Simulation summary

pyrite-type ZnS2
functional: PBE0
heat of formation: -0.50 eV per atom

cubic CoO (Fm-3m)
functional: PBEsol
heat of formation: -0.64 eV per atom
experiment: formation enthalpy -237.9 kJ/mol (cubic, 298.15 K)

Co3 S2 Sn2 (R-3m)
functional: r²SCAN, corrected for spin-orbit coupling
heat of formation: -0.28 eV per atom

Fe2 Ge3 (P-4c2)
functional: AM05
heat of formation: -0.22 eV per atom

Br5 Rb1 Sn2 (I4/mcm)
functional: HSE06, corrected for spin-orbit coupling
heat of formation: -1.10 eV per atom

spinel FeCr2S4 (Fd-3m)
functional: BLYP
heat of formation: -0.69 eV per atom
experiment: formation enthalpy -488.4 kJ/mol (powder, 298.15 K, solid-state galvanic cell EMF)

MnP-type IrSi
functional: MACE-MPA-0 (a learned potential that was trained on PBE), at its own relaxed structure and not DFT's
heat of formation: -0.71 eV per atom
experiment: formation enthalpy -134 kJ/mol, or -0.694 eV/atom (298 K)

Cu3 Sb1 Se3 (Pnma)
functional: LDA
heat of formation: -0.11 eV per atom
experiment: formation enthalpy -0.2428 eV/atom (298 K, EMF)

C15 YIr2 (Fd-3m)
functional: r²SCAN+D4
heat of formation: -0.86 eV per atom
experiment: formation enthalpy -178.2 kJ/mol (powder, direct synthesis calorimetry at 1473 K)

AgBiP2S6 (P-1)
functional: LAK
heat of formation: -0.37 eV per atom

A15 Nb3Al (Pm-3n)
functional: revPBE
heat of formation: -0.19 eV per atom
experiment: formation enthalpy -77 kJ/mol (powder, 298 K, Knudsen effusion vapour pressure)

B1 ScN
functional: r²SCAN+D4
heat of formation: -2.27 eV per atom
experiment: formation enthalpy -285 kJ/mol (298 K)

Cr1 F3 (R-3c)
functional: SCAN
heat of formation: -3.18 eV per atom
experiment: formation enthalpy -265.2 kcal/mol (298 K)

B1 Co2 (I4/mcm)
functional: r²SCANh
heat of formation: -0.09 eV per atom

Ag1 Ge1 Yb1 (P-62m)
functional: MS2
heat of formation: -0.57 eV per atom

defect chalcopyrite CdGa2S4 (I-4)
functional: PBE0
heat of formation: -0.83 eV per atom

O1 Se1 Th1 (P4/nmm)
functional: HSE06
heat of formation: -3.12 eV per atom

Eu3 S4 (I-43d)
functional: HSEsol
heat of formation: -2.01 eV per atom

B1 Fe1 O4 Pb1 (Pnma)
functional: revTPSS
heat of formation: -1.64 eV per atom

In6 S7 (P21/m)
functional: BLYP
heat of formation: -0.53 eV per atom

Cd1 Sb1 (Pbca)
functional: SCAN
heat of formation: -0.06 eV per atom
experiment: formation enthalpy -14.4 kJ/mol (298 K)

Ho1 Pt3 (Pm-3m)
functional: PBE
heat of formation: -1.03 eV per atom

Cu1 F1 (F-43m)
functional: r²SCAN0
heat of formation: -1.19 eV per atom

Nb2 O15 Pb2 Se4 (C2/c)
functional: r²SCANh
heat of formation: -1.57 eV per atom

Cs2HgSn3Se8 (P212121)
functional: optB86b-vdW
heat of formation: -0.60 eV per atom

antifluorite Be2B (Fm-3m)
functional: LAK
heat of formation: 0.09 eV per atom
experiment: formation enthalpy -16.7 kcal/mol (298 K)

C15 PrPt2
functional: OFR2
heat of formation: -1.07 eV per atom

K2Hg3Sn2S8 (Aea2)
functional: rVV10
heat of formation: -0.55 eV per atom

bromellite (BeO)
functional: PBE
heat of formation: -2.72 eV per atom
experiment: formation enthalpy -611 kJ/mol (from combustion enthalpy of the element)

epsilon-Cu3Sn (Cmcm)
functional: BLYP
heat of formation: 0.11 eV per atom
experiment: Cu3Sn (orthorhombic Cu3Ti type, Pmmn): formation enthalpy -32.8 kJ/mol

Ca4Al6WO16 (I-43m)
functional: r²SCANh
heat of formation: -3.19 eV per atom

Au2 Zr1 (I4/mmm)
functional: BLYP
heat of formation: -0.62 eV per atom